NbW3C4 (space group P-6m2) was studied in PET-OMat-S (machine-learned potential), where its elastic constant C44 equals 209.0 GPa, its Poisson's ratio (Hill average) equals 0.229, its longitudinal speed of sound in a polycrystal equals 7.030 km/s, its transverse speed of sound in a polycrystal equals 4.168 km/s and its elastic Debye temperature equals 620.9 K.
Within GGA-PBEsol, iridium is found to have an elastic constant C44 of 285.1 GPa, a Poisson's ratio (Hill average) of 0.243, a longitudinal speed of sound in a polycrystal of 5.614 km/s, a transverse speed of sound in a polycrystal of 3.271 km/s and an elastic Debye temperature of 447.4 K. As measured, it has a C44 of 270 GPa (0 K), a Poisson's ratio of 0.26 (fcc, 298 K, annealed), a longitudinal speed of sound of 5.38 km/s (298 K), a transverse speed of sound of 3050 m/s (fcc) and a Debye temperature of 420 K (calorimetric, limit T to 0 K).
CuNaC2 (space group P4/mmm) was studied in MACE-MPA-0 (machine-learned potential), where its elastic constant C44 equals 5.60 GPa and its Poisson's ratio (Hill average) equals 0.273.
Within GGA-PBEsol, HgMgS2 (space group R-3m) is found to have an elastic constant C44 of -0.53 GPa.
Within MACE-MPA-0 (machine-learned potential), PtZnO3 (space group R3c) is found to have an elastic constant C44 of 68.66 GPa, a highest zone-centre vibration of the computed cell of 613.0 cm⁻¹, a Poisson's ratio (Hill average) of 0.351, a longitudinal speed of sound in a polycrystal of 5.403 km/s, a transverse speed of sound in a polycrystal of 2.585 km/s and an elastic Debye temperature of 389.1 K.
Ga2InB2Sb5 (space group R3m) was studied in PET-MAD-S 1.6 (machine-learned potential), where its elastic constant C44 equals 33.44 GPa, its Poisson's ratio (Hill average) equals 0.250, its Vickers hardness (empirical estimate) equals 5.214 GPa, its longitudinal speed of sound in a polycrystal equals 4.226 km/s, its transverse speed of sound in a polycrystal equals 2.439 km/s and its elastic Debye temperature equals 274.6 K.
Within SevenNet-l3i5 (machine-learned potential), CuTaGe (space group P4/nmm) is found to have an elastic constant C44 of 43.51 GPa, a Poisson's ratio (Hill average) of 0.392, a longitudinal speed of sound in a polycrystal of 4.336 km/s, a transverse speed of sound in a polycrystal of 1.830 km/s and an elastic Debye temperature of 250.3 K.
Li4BaSb2 (space group R-3m) was studied in PET-OMAD-S (machine-learned potential), where its elastic constant C44 equals 16.44 GPa, its Poisson's ratio (Hill average) equals 0.206, its longitudinal speed of sound in a polycrystal equals 3.854 km/s, its transverse speed of sound in a polycrystal equals 2.345 km/s and its elastic Debye temperature equals 267.8 K.
LiHfIrSn (space group F-43m) was studied in GGA-PBEsol, where its elastic constant C44 equals 110.0 GPa, its Poisson's ratio (Hill average) equals 0.279, its longitudinal speed of sound in a polycrystal equals 4.586 km/s, its transverse speed of sound in a polycrystal equals 2.540 km/s and its elastic Debye temperature equals 331.8 K.
CaSrGe (space group F-43m) was studied in LDA, where its elastic constant C44 equals 15.25 GPa, its Poisson's ratio (Hill average) equals 0.265, its longitudinal speed of sound in a polycrystal equals 4.267 km/s, its transverse speed of sound in a polycrystal equals 2.414 km/s and its elastic Debye temperature equals 251.9 K.
K2SeCl4 (space group I4/mmm) was studied in SevenNet-l3i5 (machine-learned potential), where its elastic constant C44 equals 3.86 GPa, its Poisson's ratio (Hill average) equals 0.281, its longitudinal speed of sound in a polycrystal equals 2.812 km/s, its transverse speed of sound in a polycrystal equals 1.552 km/s and its elastic Debye temperature equals 162.6 K.
IrMoZrHf (space group P4mm) was studied in MACE-MPA-0 (machine-learned potential), where its elastic constant C44 equals 60.06 GPa, its Poisson's ratio (Hill average) equals 0.327, its longitudinal speed of sound in a polycrystal equals 4.616 km/s, its transverse speed of sound in a polycrystal equals 2.341 km/s and its elastic Debye temperature equals 297.5 K.
Zn2BeMnO4 (space group I-42m) was studied in SevenNet-l3i5 (machine-learned potential), where its elastic constant C44 equals 75.65 GPa, its Poisson's ratio (Hill average) equals 0.338, its longitudinal speed of sound in a polycrystal equals 6.391 km/s, its transverse speed of sound in a polycrystal equals 3.158 km/s and its elastic Debye temperature equals 473.5 K.
HgRb2Te (space group Fm-3m) was studied in GGA-PBEsol, where its elastic constant C44 equals 12.46 GPa, its Poisson's ratio (Hill average) equals 0.257, its longitudinal speed of sound in a polycrystal equals 2.245 km/s, its transverse speed of sound in a polycrystal equals 1.284 km/s and its elastic Debye temperature equals 126.5 K.
Ga2SbBi (space group P-4m2) was studied in GGA-PBEsol, where its elastic constant C44 equals 30.90 GPa, its Poisson's ratio (Hill average) equals 0.275, its longitudinal speed of sound in a polycrystal equals 3.494 km/s, its transverse speed of sound in a polycrystal equals 1.946 km/s and its elastic Debye temperature equals 207.4 K.
In4CuNi2 (space group I4/mmm) was studied in SevenNet-l3i5 (machine-learned potential), where its elastic constant C44 equals 20.64 GPa, its Poisson's ratio (Hill average) equals 0.400, its longitudinal speed of sound in a polycrystal equals 3.669 km/s, its transverse speed of sound in a polycrystal equals 1.497 km/s and its elastic Debye temperature equals 192.4 K.